Computed values

K4AgAuSb2 (C2/m, #12); vdW-DF-C09; hole mass (harmonic mean over directions) 1.583 m_e
Li3GdAg4 (Im-3m, #229); WC (remark: doubtful); density of states within about 0.4 eV of the Fermi level 0.754 states/eV per atom
PaSO (F-43m, #216); r2SCAN meta-GGA; lattice constant a 6.028 Å
YNbO4 (P2/c), W substituting for Nb, 1 in 4; HSE06@PBE; theoretical widest gap near the Fermi level 3.584 eV; theoretical gap between filled and empty levels 1.286 eV; net spin moment of the cell 1 μB; largest spin moment on one atom 0.614 μB; vs experimental value: undoped YNbO4 (C2/c): optical gap 4.4 eV (luminescence excitation spectrum)
HfZrTiS6 (R3, #146), sheet, 2L; PET-MAD-S 1.6+D3(BJ) (machine-learned potential); cleavage energy 0.40 J/m²
CsK3Hg4Sb4 (P2/m, #10); PBEsol+D3 (remark: doubtful: it relaxed to a cell whose proportions differ from the given one's by over 8%); formation energy -0.38 eV per atom
ScGaAlN3 (I4mm), (110) surface, 8.6 Å film; DFT (PBEsol); theoretical smallest direct gap 1.563 eV
scandium(III) chloride (ScCl3) (R-3, #148), sheet, thickness 1 layer; DFT-LDA; theoretical smallest direct gap 3.721 eV
HgIn2, (100) film, thickness ≈ 9 Å, Au substituted for the outermost Hg; DFT (PBEsol) (remark: doubtful); density of states within about 0.2 eV of the Fermi level 0.481 states/eV per atom
CdCu3O4 (P3m1); r2SCAN meta-GGA; density of states within about 0.4 eV of the Fermi level 0.636 states/eV per atom; spin polarisation near the Fermi level -72.04 %; largest spin moment on one atom 0.633 μB
2H-SiC (P63mc), neutral Si-on-C antisite, 48-atom cell; vdW-DF-C09; theoretical widest gap near the Fermi level 1.730 eV; theoretical gap between filled and empty levels 1.730 eV; vs experimental value: undoped SiC (2H, P63mc): band gap 3.2 eV
NaLiN2O6 (R-3, #148), Zn_Li center, 1-in-4 replacement; DFT (PBE); lattice constant a 4.912 Å; lattice constant c 16.44 Å; mean distance from the doped site to its 6 nearest neighbours 2.151 Å; change in volume per atom 0.112 %
B2 MgAu (Pm-3m, #221), neutral V_Mg center, Mg-rich limit, 32-atom supercell; PW91 (remark: doubtful: it includes the strain energy of another functional's geometry); formation energy 1.58 eV
Cd5Se2Te3 (Cm, #8), neutral V_Cd center (site 1 of 5), 30-atom host supercell, chemical potentials taken from the elemental phases; DFT (PBE) (remark: doubtful); formation energy 2.80 eV
InGa3Se4 (P3m1); PBE+D3(BJ); lattice constant a 3.833 Å; lattice constant c 16.29 Å
PdAu4 (C2/m, #12), (001)-oriented surface, film thickness 12.0 Å; DFT (PBEsol); surface energy 1.27 J/m²
3R-MoS2 (R3m), sheet, 1 layer; PBE+D3(BJ); electron affinity 4.10 eV; vs experimental value: MoS2 (P63/mmc): electron affinity 4 eV
Al4P2AsSb (Pm, #6); DFT-LDA; theoretical widest gap near the Fermi level 0.594 eV; theoretical gap between filled and empty levels 0.594 eV
Li2MgZrO4 (I-4m2, #119); MACE-MPA-0 (machine-learned potential); formation energy -2.82 eV per atom
Co2AlGa (P4/mmm); DFT (PBE); density of states within about 0.4 eV of the Fermi level 0.521 states/eV per atom; energy of mixing from CoGa and CoAl in the Pm-3m structure -0.421 meV/atom
BaCr2As2 (I4/mmm, #139), (101)-oriented surface, film thickness 11.4 Å; r2SCAN meta-GGA (remark: not the ground state); theoretical band gap 0.00 eV; vs experimental value: bulk BaCr2As2 (ThCr2Si2 type tetragonal, I4/mmm): band gap 0 eV (metallic, no gap)
WMo (Cmmm, #65), (100)-oriented surface, film thickness 9.4 Å; DFT (PBEsol); surface energy 3.95 J/m²
silver gallium telluride (AgGaTe2) (I-42d, #122), (110)-oriented surface, film thickness 8.9 Å; DFT-LDA; ionization energy 5.38 eV
otavite (cadmium carbonate); PBE+D3(BJ) (remark: doubtful: it includes the strain energy of another functional's geometry); formation energy -1.37 eV per atom; vs experimental value: formation enthalpy -754 kJ/mol (trigonal)
Be2Mn (P6_3/mmc, #194), (10-10)-oriented surface, film thickness 3.6 Å; DFT (PBEsol) (remark: doubtful); mean distance to the nearest neighbour 2.043 Å; distance between the film's outermost nuclei 2.448 Å; shortest distance between two atoms 1.987 Å
tellurium-I, (0001)-oriented surface, film thickness 7.9 Å; PET-OMat-S (machine-learned potential); surface energy 0.43 J/m²
Cd4ZnHgSSe5 (P1); Stillinger-Weber (force field); volume 26.4 Å³ per atom
Ti4CN3 (P4/mmm, #123), neutral V_Ti center (next to 4 C and 2 N), 32-atom host supercell, chemical potentials taken from the elemental phases; DFT (PBEsol); formation energy 6.16 eV
CaF2-type cobalt disilicide; DFT (PBE); density of states within about 0.2 eV of the Fermi level 0.343 states/eV per atom; mean Fermi velocity 7.456 10⁵ m/s
Co2NiSi6 (I4/mmm, #139); DFT (PBE); volume 12.9 Å³ per atom
theta-tantalum mononitride, (11-20)-oriented surface, film thickness 5.9 Å; DFT (PBE); work function 4.39 eV; vs experimental value: TaN (phase not stated): work function 4.3 eV (film, approximate, gate metal)
Co2InSb (C2/m, #12), (100)-oriented surface, film thickness 18.1 Å; DFT (PBEsol); density of states within about 0.2 eV of the Fermi level 0.898 states/eV per atom